{"formula": "WSSe", "sg": "P-3m1", "xc": "PBE+D3(BJ)", "atomic volume [A^3/atom]": 18.6}
{"formula": "Hf3Fe6Sn2C", "sg": "P-3m1", "case": "on the lattice of Ti3Fe6Sn2C", "xc": "LDA", "calculated band-gap energy [eV]": 0.00}
{"formula": "TiTa", "sg": "R-3m", "xc": "EAM (force field)", "atomic volume [A^3/atom]": 17.7}
{"formula": "Mg2Zn3S5", "sg": "R3m", "xc": "PET-MAD-S 1.6+D3(BJ) (machine-learned potential)", "atomic volume [A^3/atom]": 20.5}
{"formula": "Ba2ZrTiO6", "sg": "P4/mmm", "xc": "PBE", "K_0 [GPa]": 155}
{"formula": "MoP", "sg": "P-6m2", "xc": "r²SCAN", "density of states N(E) averaged over approximately E_F ± 0.2 eV [states/eV per atom]": 0.379, "Fermi-surface average of v_F [10⁵ m/s]": 6.299}
{"formula": "Mg2Cu", "sg": "P6222", "case": "+1% uniaxial strain along [1-100]", "xc": "PET-MAD-S 1.6 (machine-learned potential)", "strain energy [meV per atom]": -0.859, "σ_uniaxial (tensile > 0) [GPa]": 0.781}
{"formula": "wurtzite BP", "xc": "rev-vdW-DF2", "calculated minimum vertical band gap [eV]": 2.787, "experimental value": "BP (F-43m): smallest direct gap 4.25 eV (film, photo- and electroreflectance)"}
{"formula": "Fe3NiB2", "sg": "Fmm2", "case": "[100]–[010] shear strain: +2.4%", "xc": "MACE-MPA-0 (machine-learned potential)", "strain energy [meV per atom]": 1.866, "stress in shear [GPa]": 2.776}
{"formula": "ordered W0.75Mo0.25Se2", "sg": "P-6m2", "case": "at 4 gigapascals", "xc": "MACE-MPA-0+D3(BJ) (machine-learned potential)", "atomic volume [A^3/atom]": 19.4}
{"formula": "Ga5InP6", "sg": "P3m1", "xc": "PBEsol", "atomic volume [A^3/atom]": 20.9}
{"formula": "RuMnAl2", "sg": "P4/mmm", "xc": "SevenNet-0 (machine-learned potential)", "formation enthalpy [eV per atom]": -0.52}